Formula, Symmetry, System, Theory, Result, experiment
lead metaantimonate (PbSb₂O₆), #162, -, DFT (r2SCAN), average electron effective mass 0.41 m_0, -
AlCo₂Fe₂, #166, -, DFT-LDA, lowest zone-center optical phonon frequency (negative if imaginary) 221.2 cm⁻¹, -
C₁₀H₂I₂O₂S₂, #14, 6 GPa, rVV10, cell volume per atom 12.9 Å³/atom, "C10H2I2O2S2 (P21/c) at ambient pressure: volume = 16.37 Å³/atom (93 K, diffraction)"
AlNaSiO₄, #82, -, SevenNet-l3i5 (machine-learned potential), bulk elastic modulus 56 GPa, "AlNaSiO4 (calcium ferrite type, Pnma): bulk modulus = 220 GPa"
InSb₃S₃Te₃, #6, -, DFT (r2SCAN), calculated smallest direct gap 0.761 eV, -
Sc₅AsTe₄, #71, -, hybrid DFT (HSE06), cell volume per atom 24.1 Å³/atom, -
B2 RuTa, -, -, PBEsol+DMFT, largest local d moment surviving at long times in the paramagnet 0.242 μB; highest instantaneous on-site magnetic moment of the d electrons 1.516 μB; mass enhancement factor 1.182, -
V₃HfSiC₂, #63, -, MACE-MPA-0 (machine-learned potential), bulk elastic modulus 215 GPa, -